DFT results

1. rhombohedral TaZrCrMo3 (No. 160): r²SCAN (remark: without LO-TO splitting) highest optical phonon frequency at Γ 356 cm-1
2. tetragonal LaPdMnGe2 (No. 119), under an applied pressure of 20 GPa: HSE (remark: doubtful; without LO-TO splitting) highest optical phonon frequency at Γ 303 cm-1
3. cubic aluminum nitride (No. 216), [111] axis strained uniaxially by -1.5%: GGA-PBEsol (remark: without LO-TO splitting) highest optical phonon frequency at Γ 668 cm-1 [lab value: AlN (F-43m): highest zone-centre phonon 646 cm⁻¹ (film, infrared spectroscopic ellipsometry)]
4. YHBr2 (P63/mmc), +2.4% biaxial strain in the (0001) plane, other dimensions held: rVV10 (remark: without LO-TO splitting) highest optical phonon frequency at Γ 985 cm-1